DFT results

Formula	Symmetry	System	Theory	Remark	Result	measured
B4N3P	R-3m	sheet, 3 layers	DFT (r2SCAN)	doubtful	ionization energy 6.0 eV	-
MgSiO3	P-1	Li substituting for Mg, 1 in 6	DFT-PBE	-	net spin magnetisation per cell 1 μ_B; largest single-site spin moment (m_max) 0.149 μ_B	-
Si₃Ge₂Sn	P3m1	-	DFT-PBEsol	doubtful	GH 40.80 GPa; isotropic Young's modulus in the Voigt–Reuss–Hill (VRH) scheme 103.0 GPa; C11 125.6 GPa; C12 54.13 GPa; C13 33.76 GPa; C33 153.4 GPa	-
hafnium trisulfide	P2₁/m	sheet, 2L	PBE+D3(BJ)	-	calculated minimum direct energy gap 1.127 eV	HfS3 (monoclinic ZrSe3-type, P21/m): smallest direct gap 2.3 eV (nanostructure, UV-vis-NIR absorption)
Mn₃Ir	P6₃/mmc	-	DFT-PBE	-	calculated E_gap 0.0 eV	Mn3Ir (L12 (AuCu3 type), Pm-3m): band gap 0 eV (metallic, no gap)
Ge₃Si₃N₈	Pm	Al_Si (site 3 of 3), 1 of 6 replaced	DFT-PBEsol	-	lattice constant a 7.933 Å; unit cell dimension b 3.020 Å; unit-cell parameter c 7.912 Å; average bond length at the dopant site (4 nearest neighbors) 1.863 Å; change in average atomic volume 1.682 %	-
WGeSi	I4mm	-	PET-MAD-S 1.6 (machine-learned potential)	-	C44 151.9 GPa	-
PtPdSi₂	Pmc2₁	-	MACE-MPA-0 (machine-learned potential)	without LO-TO splitting	highest optical phonon frequency at Γ 348 1/cm	-
Y₂ScAlO₆	P6̄m2	-	MACE-MPA-0 (machine-learned potential)	-	ΔEf -3.5 eV per atom	-
HfTa2C3	P2/m	-	DFT-PBEsol	-	electronic DOS in a window of about ±0.4 eV centered on the Fermi energy 0.286 states/eV per atom	-
ZrTiInN	P6̄m2	Cd_In (next to 6 In and 6 Ti), 1 of 8 replaced	DFT-PBE	-	lattice constant a 3.191 Å; unit-cell parameter c 14.60 Å; average bond length at the dopant site (12 nearest neighbors) 3.105 Å; change in average atomic volume -0.013 %	-
GST124	R3m	sheet, 2L	DFT (LDA)	doubtful	work function 5.4 eV	-
orthorhombic lanthanum tantalate (010)	-	14.7 Å slab	DFT-PBEsol	-	conduction band minimum below the vacuum level 3.1 eV	-
scandium oxide (0001)	R3̄c	9.4 Å slab	DFT-PBEsol	-	mean nearest-neighbour (NN) spacing 2.022 Å; extent of the slab's atomic coordinates along the surface normal 7.036 Å; shortest interatomic contact 1.944 Å	-
NbInN₂	P4/mmm	-	DFT-PBEsol	-	density 8.362 g cm⁻³; mean nearest-neighbour (NN) spacing 2.221 Å; mean In–neighbor distance (6 nearest neighbors) 2.272 Å; mean Nb–neighbor distance (6 nearest neighbors) 2.272 Å	-
ZrNb₂ (010)	Fmmm	14.8 Å slab	r2SCAN+SOC	doubtful: it includes the strain energy of another functional's geometry	γ_surf 1.8 J/m^2	-